Simulation summary

1. orthorhombic HfO8SiTi2 in Cmm2, orthorhombic: r2SCAN hole eff. mass (directional harmonic avg.) 2.186 m₀
2. α-vanadium pentoxide, Pb substitutional on vanadium, substituted fraction x = 1/8: DD-r²SCANH computed widest gap in the density of states around EF 3.502 eV, computed ε(lowest unoccupied) − ε(highest occupied) 3.502 eV, net μ_spin per cell 1 Bohr magnetons, maximum site-projected spin moment 0.915 Bohr magnetons; vs experiment: undoped V2O5 (Pmmn): optical gap 2.31 eV (powder, diffuse reflectance)
3. orthorhombic IrRhTi2 (0 0 1) in Cmcm, orthorhombic, 4.3 Å thick: PBEsol workfunction 4.4 eV
4. RhCu5, (010) film, about 7 Å thick, with Ni for the outermost Cu: HSE12s (remark: doubtful) workfunction 4.3 eV
5. AlCuPdZn, (110)-cut slab, thickness: approx. 11 Å: HSE06 computed bandgap energy 0.0 eV
6. tetragonal GeSc5Te4 in I4/m, tetragonal: PBEsol (remark: without LO-TO splitting) maximum zone-center phonon frequency (no LO-TO splitting) 254 cm-1
7. triclinic AlAs2B in P1, triclinic, neutral Al-on-B antisite (site 1 of 3), 24-atom supercell: r2SCAN average outward movement of the atoms coordinating the defect site 0.221 Å, maximum host-atom displacement Δr_max 0.243 Å
8. AsTe2 in P-3m1, (10-11) surface, 15.0 Å film: PBEsol workfunction 4.6 eV
9. cubic CdO8Sc4Zn in F-43m, cubic, neutral Zn-on-Sc antisite, 28-atom supercell: r2SCAN net μ_spin per cell 1 Bohr magnetons, maximum site-projected spin moment 0.164 Bohr magnetons
10. tetragonal Bi2CoTi4 (1 0 1) in I4/mcm, tetragonal, 4.4 Å thick: r2SCAN workfunction 4.2 eV
11. monoclinic NiS4Zr2 (0 1 0) in Cm, monoclinic, 3.6 Å thick: LDA ionization potential (IP) 5.3 eV
12. tetragonal In2TaTi3 (1 1 0) in P4/mmm, tetragonal, 9.3 Å thick: WC electronic density of states near the Fermi level (within about 0.2 eV) 1.426 states/eV per atom
13. trigonal CIn2NV4 in P-3m1, trigonal, B substitutional on N, substituted fraction x = 1/4: LDA electronic density of states near the Fermi level (within about 0.4 eV) 0.752 states/eV per atom
14. rhombohedral Ba2SeTe in R-3m, rhombohedral, Bi substitutional on Te, substituted fraction x = 1/7: HSE06+SOC (remark: doubtful: differences from other cells or methods may come from unequal k-meshes, smearings or other settings) computed widest gap in the density of states around EF 0.752 eV, computed ε(lowest unoccupied) − ε(highest occupied) 0.752 eV
15. tetragonal FeHf2PtSb2 in I-42d, tetragonal: PBEsol c13 101.4 GPa, c33 259.1 GPa, c44 74.13 GPa, νH 0.293, polycrystalline longitudinal sound velocity 4.579 km/s, shear sound speed (polycrystalline) 2.477 km/s
16. tetragonal Ag2AlZn5 in I4/mmm, tetragonal, neutral Ag-on-Al antisite, 32-atom supercell: r2SCAN electronic density of states near the Fermi level (within about 0.4 eV) 0.259 states/eV per atom
17. MgLu2Ge2 in P4/mbm, (100) surface, 7.1 Å film: PBEsol workfunction 3.3 eV
18. tetradymite Bi2STe2, Mg substitutional on Bi, substituted fraction x = 1/14: r²SCAN+D4 computed widest gap in the density of states around EF 0.789 eV, computed ε(lowest unoccupied) − ε(highest occupied) 0.000 eV; vs experiment: undoped Bi2STe2 (R-3m): band gap 0.22 eV (polycrystal, from the Seebeck coefficient against temperature)
19. NbPd8, (100) film, about 8 Å thick ({110} on the underlying cubic axes), with Ag for the outermost Pd: PBEsol electronic density of states near the Fermi level (within about 0.2 eV) 0.485 states/eV per atom
20. LaAuGaAl2, (100) film, about 9 Å thick ({100} on the underlying tetragonal axes), with Zn for the outermost Al: HSE06 electronic density of states near the Fermi level (within about 0.2 eV) 0.437 states/eV per atom
21. Sr3Ca3As4P2 in P-62m: PBEsol computed ε(lowest unoccupied) − ε(highest occupied) 0.069 eV
22. tetragonal CaCu4Zn2 (1 0 1) in I4/mmm, tetragonal, 11.7 Å thick: PBEsol (remark: doubtful) electronic density of states near the Fermi level (within about 0.2 eV) 0.319 states/eV per atom
23. monoclinic Ta10W in C2/m, monoclinic: r2SCAN unit-cell parameter a 13.58 Å, b 4.656 Å, lattice constant c 7.163 Å, ρ_calc 16.89 g/cm³, mean NN distance 2.814 Å, ∠(a, c) of the conventional cell 120.0 °
24. monoclinic AgCaLaTe3 in P21/m, monoclinic: PBEsol hole eff. mass (directional harmonic avg.) 0.353 m₀
25. triclinic Cd3Hg2S4Se2Zn in P1, triclinic: HSE06 ρ_calc 5.856 g/cm³, mean NN distance 2.493 Å, unit-cell parameter a 7.217 Å, b 7.235 Å, lattice constant c 7.241 Å, mean interatomic distance between mercury and its 4 nearest neighbouring atoms 2.614 Å
26. Cd9SnSe8 in Cm, middle pair: PBE0-1/3 (remark: doubtful: it includes the strain energy of another functional's geometry) defect–defect interaction energy (negative if attractive) -0.461 eV
27. monoclinic AuNb4 (1 0 0) in C2/m, monoclinic, 6.7 Å thick: LDA electronic density of states near the Fermi level (within about 0.2 eV) 1.533 states/eV per atom
28. tetragonal Pd2Ta3 in I4/mmm, tetragonal: EAM (force field) c44 82.58 GPa, νH 0.366
29. orthorhombic MoNi2Si3 in Pmc21, orthorhombic, neutral Ni-site vacancy (next to 3 Mo, 2 Ni and 5 Si), 24-atom supercell: MS2 electronic density of states near the Fermi level (within about 0.4 eV) 0.284 states/eV per atom
30. tetragonal Al3MoRu4 in I4/mmm, tetragonal, neutral Mo-site vacancy, 32-atom supercell: v2-sregTM (remark: doubtful) electronic density of states near the Fermi level (within about 0.4 eV) 0.648 states/eV per atom
31. 6R-tantalum diselenide, Cr substitutional on Ta (site 1 of 2), substituted fraction x = 1/8: rVV10 spin polarization near the Fermi level -3.67 %, net μ_spin per cell 2.61 Bohr magnetons, maximum site-projected spin moment 2.566 Bohr magnetons
32. orthorhombic GeTi3 in Cmcm, orthorhombic: r2SCAN unit-cell parameter a 6.088 Å, b 9.203 Å, lattice constant c 4.562 Å, ρ_calc 5.620 g/cm³, mean NN distance 2.692 Å, separation of the closest pair of atoms 2.685 Å